{"formula": "Na₂(BH₄)Cl(100) surface", "sg": "No. 88", "xc": "r2SCAN+rVV10", "χ (semilocal DFT) [eV]": 0.30, "semi-local DFT ionization potential (IP) [eV]": 7.05}
{"formula": "Ba4Nb2O9", "sg": "P63/m", "case": "(0001) surface", "xc": "r²SCAN", "χ (semilocal DFT) [eV]": -0.65, "semi-local DFT ionization potential (IP) [eV]": 3.47}
{"formula": "orthorhombic lanthanum rhodate(100) surface", "xc": "r2SCAN+rVV10", "remark": "about 0.5 eV more on a face of like energy", "χ (semilocal DFT) [eV]": 3.67, "semi-local DFT ionization potential (IP) [eV]": 4.54}
{"formula": "Cs₂PtTe₂S(110) surface", "sg": "No. 12", "xc": "r2SCAN+rVV10", "χ (semilocal DFT) [eV]": 2.94, "semi-local DFT ionization potential (IP) [eV]": 3.50}
{"formula": "GaSe", "sg": "P-6m2", "case": "(0001) surface", "xc": "r2SCAN+rVV10", "χ (semilocal DFT) [eV]": 4.09, "semi-local DFT ionization potential (IP) [eV]": 5.29, "observed": "GaSe (P-6m2): ionisation energy = 5.4 eV (ultraviolet photoemission in ultrahigh vacuum); GaSe (phase not stated): electron affinity = 3.35 eV"}
{"formula": "BaTe3O9", "sg": "P21/m", "case": "(10-1) surface", "xc": "r²SCAN", "χ (semilocal DFT) [eV]": 3.15, "semi-local DFT ionization potential (IP) [eV]": 5.62}
{"formula": "ordered AgIn₀.₅Ga₀.₅TeSe(110) surface", "sg": "No. 5", "xc": "r2SCAN+rVV10", "χ (semilocal DFT) [eV]": 4.77, "semi-local DFT ionization potential (IP) [eV]": 5.42}
{"formula": "Ac₂GaN₃(100) surface", "sg": "No. 14", "xc": "r2SCAN+rVV10", "remark": "about 1.4 eV more on a face of like energy", "χ (semilocal DFT) [eV]": 0.43, "semi-local DFT ionization potential (IP) [eV]": 2.30}
{"formula": "cubic calcium metasilicate perovskite(211) surface", "xc": "r²SCAN", "remark": "about 1.7 eV less on a face of like energy", "χ (semilocal DFT) [eV]": 1.94, "semi-local DFT ionization potential (IP) [eV]": 6.83}
{"formula": "Rb₂UO₂Cl₄·2H₂O(010) surface", "sg": "No. 2", "xc": "r2SCAN+rVV10", "χ (semilocal DFT) [eV]": 4.75, "semi-local DFT ionization potential (IP) [eV]": 7.33}
{"formula": "CuNbF₈(100) surface", "sg": "No. 14", "xc": "r2SCAN+rVV10", "χ (semilocal DFT) [eV]": 8.37, "semi-local DFT ionization potential (IP) [eV]": 10.27}
{"formula": "RbLiO(101̄1) surface", "sg": "No. 194", "xc": "r²SCAN", "χ (semilocal DFT) [eV]": -1.74, "semi-local DFT ionization potential (IP) [eV]": 1.26}
{"formula": "ordered Ba₆Ga₁.₅Al₀.₅TeO₁₂(010) surface", "sg": "No. 65", "xc": "r2SCAN+rVV10", "χ (semilocal DFT) [eV]": 0.43, "semi-local DFT ionization potential (IP) [eV]": 3.12}
{"formula": "wurtzite BeTe", "sg": "P63mc", "case": "(10-10) surface", "xc": "r2SCAN+rVV10", "χ (semilocal DFT) [eV]": 2.82, "semi-local DFT ionization potential (IP) [eV]": 5.33}
{"formula": "RbTaNb₂O₈(021) surface", "sg": "No. 65", "xc": "r2SCAN+rVV10", "remark": "the crystal distorts in a learned potential", "χ (semilocal DFT) [eV]": 4.19, "semi-local DFT ionization potential (IP) [eV]": 6.23}
{"formula": "pyrochlore La2Hf2O7", "sg": "Fd-3m", "case": "(110) surface", "xc": "r²SCAN", "χ (semilocal DFT) [eV]": 1.18, "semi-local DFT ionization potential (IP) [eV]": 5.96}
{"formula": "Cd5Zn(OH)S5Cl", "sg": "Pm", "case": "(001) surface", "xc": "r2SCAN+rVV10", "χ (semilocal DFT) [eV]": 5.44, "semi-local DFT ionization potential (IP) [eV]": 7.21}
{"formula": "Cs₃Li₂CuTe₃(001) surface", "sg": "No. 67", "xc": "r2SCAN+rVV10", "remark": "the crystal distorts in a learned potential", "χ (semilocal DFT) [eV]": 0.30, "semi-local DFT ionization potential (IP) [eV]": 2.45}
{"formula": "ordered Sr₀.₅Ca₁.₅NF(011̄2) surface", "sg": "No. 166", "xc": "r²SCAN", "χ (semilocal DFT) [eV]": 0.64, "semi-local DFT ionization potential (IP) [eV]": 2.67}
{"formula": "trigonal GST-147(0001) surface", "xc": "r2SCAN+rVV10", "χ (semilocal DFT) [eV]": 4.28, "semi-local DFT ionization potential (IP) [eV]": 4.63}
{"formula": "zinc silicate(110) surface", "sg": "No. 122", "xc": "r2SCAN+rVV10", "remark": "about 1.3 eV less on a face of like energy", "χ (semilocal DFT) [eV]": 4.76, "semi-local DFT ionization potential (IP) [eV]": 8.14}
{"formula": "BiHf₇Si₇BO₃₂(010) surface", "sg": "No. 25", "xc": "r2SCAN+rVV10", "χ (semilocal DFT) [eV]": 7.24, "semi-local DFT ionization potential (IP) [eV]": 7.95}
{"formula": "wurtzite magnesium telluride(101̄0) surface", "sg": "No. 186", "xc": "r2SCAN+rVV10", "χ (semilocal DFT) [eV]": 3.05, "semi-local DFT ionization potential (IP) [eV]": 6.20}
{"formula": "K₁₂SiTe₃F₁₀(101̄10) surface", "sg": "No. 166", "xc": "r²SCAN", "remark": "about 0.3 eV less on a face of like energy; the crystal distorts in a learned potential", "χ (semilocal DFT) [eV]": 0.58, "semi-local DFT ionization potential (IP) [eV]": 3.65}
{"formula": "GeSi17C18", "sg": "Pm", "case": "(010) surface", "xc": "r2SCAN+rVV10", "χ (semilocal DFT) [eV]": 3.43, "semi-local DFT ionization potential (IP) [eV]": 5.97}
{"formula": "ordered Sr₀.₇₅Ca₀.₂₅O(100) surface", "sg": "No. 221", "xc": "r2SCAN+rVV10", "remark": "from the mean of two faces 0.6 eV apart", "χ (semilocal DFT) [eV]": 0.19, "semi-local DFT ionization potential (IP) [eV]": 3.96}
{"formula": "FrSiON(010) surface", "sg": "No. 64", "xc": "r2SCAN+rVV10", "χ (semilocal DFT) [eV]": -0.06, "semi-local DFT ionization potential (IP) [eV]": 1.98}
{"formula": "Bi₃AsS₆(102̄) surface", "sg": "No. 11", "xc": "r2SCAN+rVV10", "remark": "the crystal distorts in a learned potential", "χ (semilocal DFT) [eV]": 4.90, "semi-local DFT ionization potential (IP) [eV]": 5.62}
{"formula": "LaAl₃O₆(101̄) surface", "sg": "No. 15", "xc": "r2SCAN+rVV10", "χ (semilocal DFT) [eV]": 2.44, "semi-local DFT ionization potential (IP) [eV]": 7.06}
{"formula": "Y₃ScO₆(213̄4) surface", "sg": "No. 148", "xc": "r²SCAN", "remark": "about 0.3 eV less on a face of like energy", "χ (semilocal DFT) [eV]": 0.33, "semi-local DFT ionization potential (IP) [eV]": 5.53}
{"formula": "MgNiIn₄Al₄F₃₀(111̄) surface", "sg": "No. 2", "xc": "r2SCAN+rVV10", "remark": "a learned potential puts a cut that couldn't be used 0.11 J/m² lower", "χ (semilocal DFT) [eV]": 8.35, "semi-local DFT ionization potential (IP) [eV]": 10.42}
{"formula": "beryllium diphosphide(111̄) surface", "sg": "No. 15", "xc": "r2SCAN+rVV10", "χ (semilocal DFT) [eV]": 4.09, "semi-local DFT ionization potential (IP) [eV]": 5.10}